Calculated properties

At the HSE level, Al15O48PdW8 (#5) shows a volume of 9 Å³ per atom. At the r²SCAN level, Cu4P2Y (#136) shows a volume of 14 Å³ per atom. According to r²SCAN, Lu3S2Se (#164) has a volume of 20 Å³ per atom. According to r²SCANh, GaHgSbTe (#160) has a volume of 32 Å³ per atom. Experimentally, RbCdCl3 (Pnma) has a volume of 26.90 Å³/atom (diffraction). At the r²SCAN+rVV10 level, RbCdCl3 (Pnma) shows a volume of 27 Å³ per atom. At the r²SCAN level, Al7InLa7MgO24 (#1) shows a volume of 11 Å³ per atom. At the r²SCAN level, BiSb3Se6 (#11) shows a volume of 30 Å³ per atom. According to r²SCAN+D4, BiO4Zr (#2) has a volume of 13 Å³ per atom.